PET-OMat-S (machine-learned potential) gives Si3GeSn2 (space group P3m1) (remark: without LO-TO splitting) a highest-frequency Γ mode without LO–TO splitting of 438 cm-1.

MACE-MPA-0+D3(BJ) (machine-learned potential) gives In3GaSb4 (space group P-43m, #215) (remark: without LO-TO splitting) a highest-frequency Γ mode without LO–TO splitting of 198 cm-1.

MACE-MPA-0 (machine-learned potential) predicts that PtNi5 (space group C2/m, #12) (remark: without LO-TO splitting) has a highest-frequency Γ mode without LO–TO splitting of 261 cm-1.

MACE-MPA-0 (machine-learned potential) predicts that Li6CuCl8 (space group Fm-3m, #225) (remark: without LO-TO splitting) has a highest-frequency Γ mode without LO–TO splitting of 351 cm-1.

PET-MAD-S 1.6 (machine-learned potential) gives Pb5C4Ge (space group Imm2, #44) (remark: without LO-TO splitting) a highest-frequency Γ mode without LO–TO splitting of 491 cm-1.

MACE-MPA-0 (machine-learned potential) predicts that MgCNi3 (space group Pm-3m) (remark: without LO-TO splitting) has a highest-frequency Γ mode without LO–TO splitting of 503 cm-1.

PET-OMat-S (machine-learned potential) predicts that B4NPAs2 (space group R3m, #160) (remark: without LO-TO splitting) has a highest-frequency Γ mode without LO–TO splitting of 953 cm-1.

GGA-PBE gives a two-dimensional (2D) nanosheet of GeSc2Te4 (remark: without LO-TO splitting) a highest-frequency Γ mode without LO–TO splitting of 237 cm-1.

GGA-PBEsol predicts that rock-salt ScN (remark: without LO-TO splitting) has a highest-frequency Γ mode without LO–TO splitting of 304 cm-1. When ScN (Fm-3m) is measured, the highest zone-centre phonon is 340.7 cm⁻¹ (film, spectroscopic ellipsometry).

GGA-PBEsol gives hcp Li (space group P63/mmc) (remark: without LO-TO splitting) a highest-frequency Γ mode without LO–TO splitting of 320 cm-1.

GGA-PBE predicts that Al4P3As (space group Cm, #8) (+1.2% equibiaxial strain in (001)) (remark: without LO-TO splitting) has a highest-frequency Γ mode without LO–TO splitting of 414 cm-1.

PBE+D3(BJ) gives LiSb2NbO6 (space group P4mm, #99) (remark: without LO-TO splitting) a highest-frequency Γ mode without LO–TO splitting of 783 cm-1.

GGA-PBE predicts that ZnSnN2 (space group R3m, #160) (remark: without LO-TO splitting) has a highest-frequency Γ mode without LO–TO splitting of 602 cm-1.

GFN1-xTB (tight binding) predicts that SnSi3 (space group P2_1/m, #11) (remark: without LO-TO splitting) has a highest-frequency Γ mode without LO–TO splitting of 479 cm-1.

PET-MAD-S 1.6 (machine-learned potential) gives Sc3BAl2N6 (space group Amm2, #38) (remark: without LO-TO splitting) a highest-frequency Γ mode without LO–TO splitting of 962 cm-1.

DFT-LDA predicts that SnSiO4 (space group Cmmm, #65) (+6.75% shear, axes [001] and [010]) (remark: without LO-TO splitting) has a highest-frequency Γ mode without LO–TO splitting of 850 cm-1.